Computed values

monoclinic Pt2S2Se4Sn (No. 5), sheet, N = 2 layers; PBEsol; calculated minimum direct energy gap: 1.285 eV
NSc, (001) film, around 9 angstroms thick, outermost scandium swapped out for aluminum; HSEsol; calculated minimum direct energy gap: 1.507 eV
rhombohedral BiLi2NbO6 (No. 148), (11-20) facet, 7.8 Å thick; HSE03; calculated minimum direct energy gap: 2.220 eV
orthorhombic BrCsI5RbSi (No. 44); HSE06@PBE; calculated minimum direct energy gap: 0.869 eV
GeSb2Te4 (R3m), sheet, 2 layers; HSE06 (remark: doubtful: the gap is so narrow that the bands may be crossed or inverted); calculated minimum direct energy gap: 0.154 eV
LiInSe2 (Pna21), (010) surface, 4.3 Å film; PBE0@PBE; calculated minimum direct energy gap: 3.911 eV [observed: bulk LiInSe2 (orthorhombic, Pna21): band gap = 2.86 eV (direct)]
trigonal AlAsIn2P2 (No. 156), (11-20) facet, 6.1 Å thick; SCAN; calculated minimum direct energy gap: 0.895 eV
monoclinic O4TiZr (No. 13), (001) facet, 5.1 Å thick; HSE06 (remark: doubtful: the cells may differ in a second way, such as a distortion that only some of them made, so their differences needn't come from the stated change); calculated minimum direct energy gap: 4.183 eV [observed: bulk O4TiZr (alloy, Pbcn): band gap = 3.65 eV (diffuse reflectance at room temperature)]
rhombohedral AlIn4P3Sb2 (No. 160); PBE0; calculated minimum direct energy gap: 0.674 eV
rhombohedral BiI3, sheet, thickness 1 layer; HSE06; calculated minimum direct energy gap: 3.532 eV [observed: bulk BiI3 (R-3): smallest direct gap = 1.96 eV (single crystal, spectroscopic ellipsometry)]
ScInN2 (P4/mmm); LDA; calculated minimum direct energy gap: 0.915 eV
HfSSe (P3m1), sheet, 1 layer; PBE0@PBE; calculated minimum direct energy gap: 3.283 eV
monoclinic Hf2S2Se4Zr (No. 8), sheet, N = 2 layers; optB88-vdW; calculated minimum direct energy gap: 1.372 eV
orthorhombic AlIn2P2Sb (No. 44), (100) facet, 10.5 Å thick; HSE06@PBE; calculated minimum direct energy gap: 1.607 eV
quartz (O2Si) (No. 154), (0001) facet, 10.9 Å thick; HSE06@PBE; calculated minimum direct energy gap: 5.744 eV [observed: bulk O2Si (P42/mnm): optical gap = 8.75 eV (single crystal, 290 K, optical absorption threshold)]
tetragonal Al5As3P2 (No. 119); HSE06; calculated minimum direct energy gap: 2.242 eV
orthorhombic AsGeSe (No. 52); PBEsol+D3(BJ); calculated minimum direct energy gap: 1.266 eV
zinc blende BP (No. 216), (110) facet, 9.6 Å thick; HSE06; calculated minimum direct energy gap: 2.377 eV [observed: BP (F-43m): smallest direct gap = 4.25 eV (film, photo- and electroreflectance)]
OSr, (001) film, around 13 angstroms thick, outermost strontium swapped out for cadmium; HSE03; calculated minimum direct energy gap: 2.004 eV
scheelite O4SrW, (001) facet, 11.8 Å thick; HSE06@PBE; calculated minimum direct energy gap: 6.187 eV
rock-salt NaBr (Fm-3m), (110) surface, 6.4 Å film; HSE06; calculated minimum direct energy gap: 4.521 eV [observed: bulk NaBr (NaCl structure, Fm-3m): band gap = 7.5 eV (approximate value)]
NY, (001) film, film thickness ~12 Å; PBE (remark: doubtful: the gap is so narrow that the bands may be crossed or inverted); calculated minimum direct energy gap: 0.131 eV
Al2NP (P3m1), (11-20) surface, 6.9 Å film; PBEsol; calculated minimum direct energy gap: 1.490 eV
BaCl2, (001) film, about 9 Å thick, with I for the outermost Cl; HSE06; calculated minimum direct energy gap: 5.463 eV